First-principles data

* Bi4Te4SeS (#10): r2SCAN+rVV10 (remark: without LO-TO splitting) highest zone-center phonon 184 cm-1
* B4P3N (#44), (010)-plane biaxial strain: +1%: rVV10 lowest optical phonon at the zone centre (negative if imaginary) 60.42 cm⁻¹
* zinc-blende ZnS (F-43m), +2% uniaxial strain along [110]: PET-MAD-S 1.6 (machine-learned potential) mean lattice thermal conductivity at 300 K 36.37 W/(m K), mean lattice thermal conductivity at 300 K with a single isotope of each element 40.67 W/(m K) [experiment: unstrained ZnS (F-43m): thermal conductivity 18.6 W/(m K) (polycrystal, 99.99% dense, 300 K, steady-state longitudinal heat flow)]
* Ti6GaSb (#200): HSE density of states within about 0.2 eV of the Fermi level 1.088 states/eV per atom